Calculated properties

Measurements on unstrained LaCuOS (ZrCuSiAs type, P4/nmm) find a = 3.993, c = 8.553 Å. Measurements on unstrained LaCuOS (P4/nmm) find a density of 6.14 g/cm³ (measured density). tetragonal lanthanum copper oxysulfide in P4/nmm (+1% biaxial strain parallel to (001)) was studied in PBEsol, where its unit-cell parameter a equals 3.975 angstrom, its unit-cell edge length c equals 8.288 angstrom, its calculated density equals 6.352 g cm⁻³, its nearest-neighbor distance averaged over all atoms equals 2.366 angstrom, its distance from sulfur to the closest atom in its first coordination shell equals 2.386 angstrom and its first-shell S bond distance (max.) equals 2.386 angstrom.

Measurements on Ba2In2O5 (Ima2) find a = 16.754, b = 6.105, c = 5.973 Å (diffraction, on the paper's own axes). orthorhombic barium indate was studied in r2SCAN, where its unit-cell parameter a equals 16.71 angstrom, its unit-cell parameter b equals 6.145 angstrom, its unit-cell edge length c equals 5.989 angstrom, its calculated density equals 6.311 g cm⁻³ and its nearest-neighbor distance averaged over all atoms equals 2.218 angstrom.

Within PBEsol, trigonal GaAlSb2 in P3m1 (ε_[11-20] = +0.75%, uniaxial) is found to have a unit-cell parameter a of 4.328 angstrom, a unit-cell edge length c of 21.38 angstrom, a calculated density of 4.864 g cm⁻³, a nearest-neighbor distance averaged over all atoms of 2.656 angstrom, a distance from aluminum to the closest atom in its first coordination shell of 2.658 angstrom and a first-shell Al bond distance (max.) of 2.682 angstrom.

monoclinic LiNi3F7 in C2/c was studied in PBE+U, where its unit-cell parameter a equals 12.06 angstrom, its unit-cell parameter b equals 7.083 angstrom, its unit-cell edge length c equals 7.155 angstrom and its angle between the a and c axes of the conventional cell equals 123.6 °.